First-principles data

Formula; Space group; Case; Functional; Result; experiment
tetragonal Cu2TiHfGe2; I4mm; -; PBEsol; "cell length a 3.684 Å; unit cell dimension c 13.22 Å; density 9.231 g/cm^3; average nearest-neighbor distance ⟨d_NN⟩ 2.554 Å; minimum first-shell coordination distance d_min of Cu 2.496 Å; first-shell Cu bond distance (max.) 2.928 Å"; -
monoclinic Ga3In3P2As4; Pm; -; PBEsol; "cell length a 7.117 Å; lattice constant b 4.096 Å; unit cell dimension c 10.06 Å; density 5.179 g/cm^3; average nearest-neighbor distance ⟨d_NN⟩ 2.454 Å; angle between the a and c axes of the conventional cell 90.01 deg"; -
rhombohedral MgGaInO4; R3m; -; LDA; "cell length a 3.304 Å; unit cell dimension c 24.99 Å; density 5.752 g/cm^3; average nearest-neighbor distance ⟨d_NN⟩ 1.963 Å; minimum first-shell coordination distance d_min of Mg 1.956 Å; first-shell Mg bond distance (max.) 1.971 Å"; -
monoclinic ordered Si0.5Ge2.5N4; Pm; -; PBE; "cell length a 8.040 Å; lattice constant b 3.081 Å; unit cell dimension c 8.055 Å; density 4.831 g/cm^3; average nearest-neighbor distance ⟨d_NN⟩ 1.821 Å; angle between the a and c axes of the conventional cell 119.9 deg"; -
rhombohedral NbScC2; R-3m; -; PBE; "cell length a 3.202 Å; unit cell dimension c 15.92 Å; density 5.705 g/cm^3; average nearest-neighbor distance ⟨d_NN⟩ 2.255 Å; minimum first-shell coordination distance d_min of C 2.233 Å; first-shell C bond distance (max.) 2.319 Å"; -
tetragonal NiBF5; P4/n; -; PBE+U; "cell length a 6.415 Å; unit cell dimension c 3.899 Å"; -
hexagonal WPBr; P-6m2; -; PBE+D3(BJ); "cell length a 3.169 Å; unit cell dimension c 12.27 Å; density 9.172 g/cm^3; average nearest-neighbor distance ⟨d_NN⟩ 2.546 Å"; -
monoclinic MoW2Si6; C2/m; under biaxial strain of -0.5% in the (010) plane; r²SCAN; "cell length a 8.401 Å; lattice constant b 3.214 Å; unit cell dimension c 9.583 Å; density 8.772 g/cm^3; average nearest-neighbor distance ⟨d_NN⟩ 2.577 Å; minimum first-shell coordination distance d_min of Si 2.564 Å"; -
monoclinic NbSb2; C2/m; under biaxial strain of -0.8% in the (010) plane; r²SCAN; "cell length a 10.20 Å; lattice constant b 3.696 Å; unit cell dimension c 8.330 Å; density 8.219 g/cm^3; average nearest-neighbor distance ⟨d_NN⟩ 2.853 Å; minimum first-shell coordination distance d_min of Sb 2.794 Å"; "NbSb2 (C2/m): a = 10.233, b = 3.63, c = 8.329 Å (powder X-ray diffraction, on the paper's own axes); unstrained NbSb2 (monoclinic, C2/m): density 8.22 g/cm³"
monoclinic GeC; Pm; uniaxial [100] strain of -0.5%; PBE; "cell length a 4.991 Å; lattice constant b 2.816 Å; unit cell dimension c 7.514 Å; density 5.584 g/cm^3; average nearest-neighbor distance ⟨d_NN⟩ 1.827 Å; minimum first-shell coordination distance d_min of Ge 2.023 Å"; -
orthorhombic NbTaAsP; Imm2; -; PBE; "cell length a 3.375 Å; lattice constant b 3.432 Å; unit cell dimension c 11.58 Å; density 9.398 g/cm^3; average nearest-neighbor distance ⟨d_NN⟩ 2.562 Å; minimum first-shell coordination distance d_min of As 2.610 Å"; -
tetragonal Al2LuLaO6; I-42m; under biaxial strain of +1% in the (001) plane; PBEsol; "cell length a 5.282 Å; unit cell dimension c 7.451 Å; density 7.409 g/cm^3; average nearest-neighbor distance ⟨d_NN⟩ 1.985 Å; minimum first-shell coordination distance d_min of Lu 2.257 Å; first-shell Lu bond distance (max.) 2.257 Å"; -
monoclinic AlGaLi2O4; C2/m; -; PBEsol; "cell length a 9.686 Å; lattice constant b 2.856 Å; unit cell dimension c 4.960 Å; density 4.288 g/cm^3; average nearest-neighbor distance ⟨d_NN⟩ 1.976 Å; angle between the a and c axes of the conventional cell 99.74 deg"; -
W2VCrN4; Pmm2; -; PBE; "cell length a 2.805 Å; lattice constant b 11.09 Å; unit cell dimension c 4.836 Å; density 11.63 g/cm^3; average nearest-neighbor distance ⟨d_NN⟩ 2.109 Å; minimum first-shell coordination distance d_min of N 2.074 Å"; -
trigonal ordered W0.5Mo0.5Se2; P-3m1; under biaxial strain of +1% in the (0001) plane; PBE+D3(BJ); "cell length a 3.309 Å; unit cell dimension c 25.38 Å; density 8.218 g/cm^3; average nearest-neighbor distance ⟨d_NN⟩ 2.536 Å; minimum first-shell coordination distance d_min of W 2.540 Å; first-shell W bond distance (max.) 2.540 Å"; -
WMoO6; P4/nmm; at 10 GPa; r²SCAN; "cell length a 5.230 Å; unit cell dimension c 7.767 Å; density 5.875 g/cm^3; average nearest-neighbor distance ⟨d_NN⟩ 1.798 Å; minimum first-shell coordination distance d_min of Mo 1.721 Å; first-shell Mo bond distance (max.) 1.866 Å"; -
monoclinic SiSBr2; C2/m; -; rVV10; "cell length a 14.74 Å; lattice constant b 3.327 Å; unit cell dimension c 9.807 Å; density 3.438 g/cm^3; average nearest-neighbor distance ⟨d_NN⟩ 2.278 Å; angle between the a and c axes of the conventional cell 117.9 deg"; SiSBr2 (phase not stated): density 2.945 g/cm³ (orthorhombic, X-ray density)
hexagonal MoNbTe4; P-6m2; -; rVV10; "cell length a 3.691 Å; unit cell dimension c 13.82 Å; density 7.122 g/cm^3; average nearest-neighbor distance ⟨d_NN⟩ 2.804 Å; minimum first-shell coordination distance d_min of Nb 2.829 Å; first-shell Nb bond distance (max.) 2.829 Å"; -
rhombohedral HgMn7O12; R-3; -; PBE+U; "cell length a 10.66 Å; unit cell dimension c 6.479 Å"; -
monoclinic MnPS3; C2/m; uniaxial [010] strain of +0.75%; rev-vdW-DF2; "cell length a 5.979 Å; lattice constant b 10.47 Å; unit cell dimension c 6.683 Å; density 3.022 g/cm^3; average nearest-neighbor distance ⟨d_NN⟩ 2.150 Å; minimum first-shell coordination distance d_min of P 2.044 Å"; MnPS3 (C2/m): a = 6.077, b = 10.524, c = 6.796 Å (on the paper's own axes)
orthorhombic BiSrO2I; Cmcm; uniaxial [100] strain of -0.5%; PBEsol; "cell length a 5.821 Å; lattice constant b 13.43 Å; unit cell dimension c 5.741 Å; density 6.743 g/cm^3; average nearest-neighbor distance ⟨d_NN⟩ 2.527 Å; minimum first-shell coordination distance d_min of Sr 2.463 Å"; BiSrO2I (Cmcm): a = 5.872, b = 13.534, c = 5.736 Å (diffraction, on the paper's own axes)
cubic NbTaLi2O6; Fm-3m; at 2.5 gigapascals; LDA; "cell length a 7.783 Å; density 5.406 g/cm^3; average nearest-neighbor distance ⟨d_NN⟩ 2.105 Å; average Li-site bond length (12 nearest neighbors) 2.752 Å"; -
tetragonal ZrHfGe2O8; I-4; -; PBEsol; "cell length a 4.860 Å; unit cell dimension c 10.50 Å; density 7.269 g/cm^3; average nearest-neighbor distance ⟨d_NN⟩ 1.839 Å; minimum first-shell coordination distance d_min of Zr 2.135 Å; first-shell Zr bond distance (max.) 2.257 Å"; -
orthorhombic SnCuMg6; Amm2; under biaxial strain of +2% in the (001) plane; PBE; "cell length a 5.060 Å; lattice constant b 6.298 Å; unit cell dimension c 10.86 Å; density 3.148 g/cm^3; average nearest-neighbor distance ⟨d_NN⟩ 2.960 Å; minimum first-shell coordination distance d_min of Cu 2.813 Å"; -